Compound & Space group & Case & Method & Remark & Result & experimental value \\
\hline
AuHgPb$_8$ & C222 & - & PBEsol & doubtful & total DOS at the Fermi energy 0.437 states/eV per atom & - \\
lanthanum yttrium oxide & P3m1 & +4.5% equibiaxial strain in (10$\bar{1}$0) & r2SCAN & - & average volume per atom 15.6 Å3/atom & - \\
Sb4S3Se3 & Pmc21 & +3.6% uniaxial strain along [001] & r2SCAN+D3(BJ) & - & calculated minimum direct band gap 1.127 eV & Sb4S3Se3 (alloy, Pnma): band gap 1.33 eV (nanostructure, optical absorption) \\
WMoS$_4$ & Pm & -1.2% equibiaxial strain in (001) & PBEsol & - & near-Fermi-level density of states (DOS, window half-width ≈ 0.4 eV) 0.301 states/eV per atom & - \\
BiNaCs$_{2}$F$_{6}$ & P4/mmm & - & PET-MAD-S 1.6 (machine-learned potential) & without LO-TO splitting & highest-frequency Γ mode without LO–TO splitting 441 cm^-1 & - \\
NbSSe & R3m & - & PBE & - & near-Fermi-level density of states (DOS, window half-width ≈ 0.2 eV) 0.854 states/eV per atom; average Fermi velocity 2.471 10⁵ m/s & - \\
rock-salt tin monosulfide & - & - & LDA & - & average volume per atom 23.0 Å3/atom & volume 24.39 Å³/atom (diffraction) \\
TaNbRu$_6$ & P4/mmm & ε = +1.5% along [100], all other strain components zero & r2SCAN & - & near-Fermi-level density of states (DOS, window half-width ≈ 0.2 eV) 1.125 states/eV per atom; axial stress under uniaxial loading (tensile positive) 6.004 GPa & - \\
ReW$_{2}$NbS$_{8}$ & Pmm2 & - & rev-vdW-DF2 & - & average volume per atom 18.1 Å3/atom & - \\
tin carbide & P6$_3$mc & ε_[1$\bar{1}$00] = -3%, uniaxial & HSE03 & - & calculated minimum direct band gap 1.505 eV & - \\
In$_4$SbBi$_3$ & Pmma & - & PET-OMat-S (machine-learned potential) & - & average volume per atom 30.9 Å3/atom & - \\
Pt$_2$Ni$_2$GeSi$_3$ & Pm & - & PBE & - & cell parameter a 5.416 Å; b 3.531 Å; c-axis length 5.941 Å; density ρ 9.712 g/cm3; mean nearest-neighbour (NN) spacing 2.354 Å; lattice angle β of the conventional cell 90.29 ° & - \\
Al4AsSb3 & Cm & +1.5% biaxial strain in the (010) plane & PBEsol & - & m$_e$* 0.10 mₑ & - \\
bromine trifluoride & Cmc2$_1$ & ε_[001] = +3%, uniaxial & rev-vdW-DF2 & - & m$_e$* 1.49 mₑ & - \\
Ti$_2$TaMoSi$_4$ & Pmm2 & -0.75% equibiaxial strain in (001) & PBE & - & cell parameter a 3.009 Å; b 8.073 Å; c-axis length 4.950 Å; density ρ 6.697 g/cm3; mean nearest-neighbour (NN) spacing 2.609 Å; shortest center-to-vertex distance in the Ta coordination polyhedron 2.664 Å & - \\
HfTaNb$_2$N$_4$ & Pmm2 & - & PET-OMat-S (machine-learned potential) & - & average volume per atom 11.0 Å3/atom & - \\
PdTe2 & P-3m1 & - & r2SCAN & without LO-TO splitting & highest-frequency Γ mode without LO–TO splitting 179 cm^-1 & - \\
CsKSnCl$_6$ & F$\bar{4}$3m & - & GW (G₀W₀@PBE) & - & calculated minimum direct band gap 5.124 eV & - \\
Fe3Pt6Ni2Ag & C2/m & +2.4% biaxial strain in the (010) plane, other dimensions held & PBE & - & near-Fermi-level density of states (DOS, window half-width ≈ 0.4 eV) 0.943 states/eV per atom; electron spin polarization in an energy window around E$_F$ -52.93 %; largest atomic spin magnetic moment 3.263 Bohr magnetons; mean in-plane stress (negative in compression) 9.566 GPa & - \\
LiPbH$_3$ & Pm$\bar{3}$m & - & PET-MAD-S 1.6 (machine-learned potential) & - & G$_{Hill}$ 31.81 GPa; aggregate Young's modulus Y (VRH) 78.08 GPa; elastic modulus C$_{11}$ 94.66 GPa; elastic modulus C$_{12}$ 24.27 GPa; elastic modulus C$_{44}$ 29.73 GPa; Hill-averaged Poisson ratio 0.227 & - \\
HfTi$_3$N$_4$ & Cmmm & +2% equibiaxial strain in (001) & PBE & - & near-Fermi-level density of states (DOS, window half-width ≈ 0.2 eV) 0.445 states/eV per atom & - \\
Sn$_3$GeO$_4$ & C2/m & - & rev-vdW-DF2 & - & hole eff. mass (directional harmonic avg.) 2.012 mₑ & - \\
YAlS3 & Pm-3m & at 2.5 GPa & LDA & doubtful & near-Fermi-level density of states (DOS, window half-width ≈ 0.2 eV) 0.128 states/eV per atom & - \\
europium monoxide & Fm$\bar{3}$m & - & PBE & - & average volume per atom 16.2 Å3/atom & volume 17.01 Å³/atom (diffraction) \\